Ta-W-Ir compound TaW₄Ir₅ (P4/mmm), (110) surface plane, film thickness 7.8 Å by PET-OMat-S (machine-learned potential) → surface energy 3.2 J m-2
Y2Pd6B (P4/mmm), neutral B vacancy, 36-atom cell, from the pure elements by GAM (remark: doubtful: it includes the strain energy of another functional's geometry) → ΔE_f -1.6 eV
Ga6PSb5 (Pm), neutral Sb vacancy (site 2 of 5), 24-atom cell by PBEsol → density of states within about 0.4 eV of the Fermi energy 0.144 states/eV per atom
Ti-Nb-Co compound Ti₂NbCo (P4/mmm) by PBEsol → lowest optical-branch frequency at the BZ center (negative for an imaginary mode) 140.5 cm⁻¹
Pb₂SSe (P4mm) by PBEsol → calculated largest E_g near the Fermi energy 0.377 eV, calculated energy separation between the highest filled and lowest empty states 0.377 eV; vs experiment: PbS0.5Se0.5 (alloy, Fm-3m): band gap = 0.33 eV (300 K)
Hf-Zn-Ga compound Hf₃ZnGa₃ (C2/m) by PET-OMat-S (machine-learned potential) → compression modulus 117 GPa
Ti-Nb-Mo compound TiNb₂Mo₃ (Amm2), (010) surface plane, film thickness 11.4 Å by HSE06 → density of states within about 0.2 eV of the Fermi energy 0.860 states/eV per atom
Cr-Pt compound CrPt₇ (Fm3̄m), Fe_Cr, 1-in-4 replacement by HSE06 → density of states within about 0.4 eV of the Fermi energy 0.702 states/eV per atom, degree of spin polarisation around E_F -8.78 %, net magnetic moment of the simulation cell (spin only) 25.73 μ_B, highest spin magnetic moment among all atomic sites 3.875 μ_B
yttrium niobium oxide (Y₃NbO₇) (C222₁) by MACE-MPA-0+D3(BJ) (machine-learned potential) → V/N 13 Å3/atom
Zr2Ni12Si7 (P-3), Ge substituting for Si (6-fold site), 1 in 14 by r2SCAN → density of states within about 0.4 eV of the Fermi energy 0.506 states/eV per atom
Rh-Co-Ir compound RhCo₂Ir₆ (Immm) by PBEsol → degree of spin polarisation around E_F -1.22 %
(010)-oriented SbGaS₂Te surface (Cc), film thickness 13.9 Å by PBEsol → ⟨d_NN⟩ 2.385 Å, slab thickness between the outermost nuclei 13.30 Å, shortest interatomic distance d_min 2.230 Å
iron palladium oxide (FePd₂O₆) (P3̄1m), sheet, 3 ML by r2SCAN+rVV10 (remark: doubtful) → cleaving energy 0.5 J m-2
barium titanium aluminum oxide (BaTi₂AlO₆) (Cm), V_Ti⁰ (5-fold site), 30-atom host supercell by r2SCAN → net magnetic moment of the simulation cell (spin only) 1 μ_B, highest spin magnetic moment among all atomic sites 0.378 μ_B
Mg-Ta-Pd compound MgTa₂Pd₉ (P4/mmm), V_Ta⁰, 24-atom supercell, referenced to the pure elements by HSE06 (remark: doubtful: it includes the strain energy of another functional's geometry) → ΔE_f 3.1 eV
L12 Pt₃Al, Si_Pt, with 16.7% silicon by PBEsol → density of states within about 0.4 eV of the Fermi energy 0.406 states/eV per atom
Fe4IrCoSi2 (P-4m2), neutral Co-on-Ir antisite, 32-atom cell by rVV10 → density of states within about 0.4 eV of the Fermi energy 0.605 states/eV per atom, degree of spin polarisation around E_F -6.80 %, net magnetic moment of the simulation cell (spin only) 39.08 μ_B, highest spin magnetic moment among all atomic sites 2.662 μ_B
Nb-Pd-Pt compound Nb₄Pd₃Pt₉ (Cm) by PBEsol → V/N 15 Å3/atom
EuCuOSe (P4/nmm), (100) surface, 5.9 Å film by PET-OMat-S (machine-learned potential) → surface energy 0.6 J m-2
potassium sodium mercury arsenide (K₂Na₂HgAs₂) (R3̄m), (112̄0) surface plane, film thickness 8.0 Å by MS0 → ionisation energy 3.2 eV
zirconium titanium gallium antimonide (Zr₃Ti₃GaSb₂) (P6̄2m) by PBEsol → heat of formation -0.7 eV atom⁻¹
rubidium cadmium zinc oxide (Rb₂CdZn₂O₄) (C2/m), (110) surface plane, film thickness 13.1 Å by HSE06 (remark: doubtful: the cells may differ in a second way, such as a distortion that only some of them made, so their differences needn't come from the stated change) → ⟨d_NN⟩ 2.131 Å
rubidium scandium oxide (RbScO₂) (I4̄2d) by r2SCAN → heat of formation -2.9 eV atom⁻¹
nickel zinc arsenide (NiZnAs) (F4̄3m), Pd_Ni, 1-in-8 replacement by LDA → density of states within about 0.4 eV of the Fermi energy 0.389 states/eV per atom